With sX-LDA, we obtain for ZrSn₂S₃Se₃ (space group P3m1) (+0.75% [112̄0] uniaxial strain) a volume of 23.8 Å³ per atom.
With TM, we obtain for InPS2Se2 (space group C2) a harmonic average of the effective mass of holes over crystal directions of 0.690 m_0.
With HSE06, we obtain for LaScO₃ (space group R3̄) a calculated Eg (direct) of 5.720 eV. In the lab, LaScO3 (Pnma) shows a band gap of 6.0 eV (onset of optical conductivity).
With DD-r2SCANH, we obtain for Cs₄AuIBrCl (space group P2/m) a calculated band-gap energy of 5.30 eV.
With PBEsol, we obtain for MgGeO₃ ilmenite (+1% [0001] uniaxial strain) an E(ε) − E(0) of 0.688 meV per atom and a tension-positive uniaxial stress of 2.611 GPa.
Calculations on Zr₂InC (space group R3m) with PET-OMAD-S (machine-learned potential) yield a compression modulus of 110 GPa. In the lab, Zr2InC (MAX phase, P63/mmc) shows a bulk modulus of 127 GPa.
With PBEsol, we obtain for LaCO (space group C2/m) an εs of 14.5.
Calculations on HfZr2Co6Sn3 (space group Immm) with PBEsol yield a compression modulus of 176 GPa.
Calculations on ScPt₂Ga (space group P6₃/mmc) with HSE06 yield an electronic DOS in a window of about ±0.2 eV centered on the Fermi energy of 0.500 states/eV per atom.
Calculations on NaCl-type InAs (-4.5% [110] uniaxial strain) with r2SCAN yield a calculated band-gap energy of 0.00 eV. As measured, unstrained InAs (sphalerite, F-43m) has a band gap of 0.36 eV (at Γ).
With EAM (force field), we obtain for PtPd₅ (space group P6̄m2) a compression modulus of 209 GPa.
With r2SCAN, we obtain for Ba2BiTaO6 (space group R-3) a lattice parameter a of 6.094 Å, a cell length c of 14.72 Å, a D_calc of 8.005 g/cm^3, an average nearest-neighbor distance of 2.177 Å, a shortest bond length from Ta to its first coordination sphere of 1.995 Å and a distance from Ta to its farthest first-shell neighbor of 1.995 Å.